Calculated properties

| compound | symmetry | functional | result | measured |
|---|---|---|---|---|
| rock salt RbF | - | derived from r2SCAN and from the RPA on the volume (on PBEsol's orbitals) | relative contraction on going to the RPA 0.5 % | - |
| LuFe4Ge2 | Pnnm | r2SCAN | maximum atomic magnetic moment μ$_{max}$ 2.64 Bohr magnetons; μ$_{0M}$ 1.09 T; magnitude of the spin polarization at the Fermi level 9 %; energy of the lowest non-ferromagnetic order relative to the ferromagnetic state 21 meV per magnetic atom | ordered moment 0.44 μB (orthorhombic low-temperature phase, powder, for Fe, neutron diffraction) |
| V$_{2}$SIBr | P2/m, no. 10 | r2SCAN+rVV10 | volume 23 Å3/atom | - |
| Fe$_{5}$Ti$_{3}$O$_{12}$ | P1, no. 1 | r2SCAN+U | density ρ 4.87 g/cm³; energy relative to competing phases 11 meV per atom | - |
| ordered FrI0.5Br2.5 | R-3m, No. 166 | the RPA on the volume (on PBEsol's orbitals) | RPA equilibrium volume 38.60 Å3/atom | - |
| YSbO4 | P2/c | HSE06 | theoretical energy band gap 4.4 eV | - |
| NaGeH$_{3}$ | P2$_{1}$3, no. 198 | r2SCAN | density ρ 1.96 g/cm³; cohesion energy 2.43 eV/atom | - |
| TiTaN$_{3}$ | Cmcm, no. 63 | r2SCAN | heat of formation -1.4 eV/atom | - |
| Dy$_{2}$SeS$_{2}$ | P$\bar{3}$m1, no. 164 | r2SCAN | density ρ 6.37 g/cm³; energy relative to competing phases 70 meV per atom | - |
| LiBH$_{4}$ phase III | - | r2SCAN | density ρ 0.72 g/cm³; energy relative to competing phases 20 meV per atom; cohesion energy 3.20 eV/atom | LiBH4 (Pnma): density 0.666 g/cm³ |
| Ga$_{2}$SnTe$_{3}$ | R3m, no. 160 | r2SCAN | density ρ 5.16 g/cm³; energy relative to competing phases 30 meV per atom; cohesion energy 2.98 eV/atom | - |
| NaLaAu$_{2}$ | Cmcm, no. 63 | PBE | volume 26 Å3/atom | - |